Lu2Si2O7 (C2/m): theory against experiment

Lattice thermal conductivity at 300 K
- measured: 4.4 W/(m K) (thermal conductivity, 295 K)
- measured: 8.7 W/(m K) (thermal conductivity, polycrystal, 295 K, steady-state thermoreflectance)
- calculated, Boltzmann equation in PET-MAD, on a structure that the potential relaxed and DFT didn't, by the Boltzmann equation in a learned potential: 7.68 W/(m K)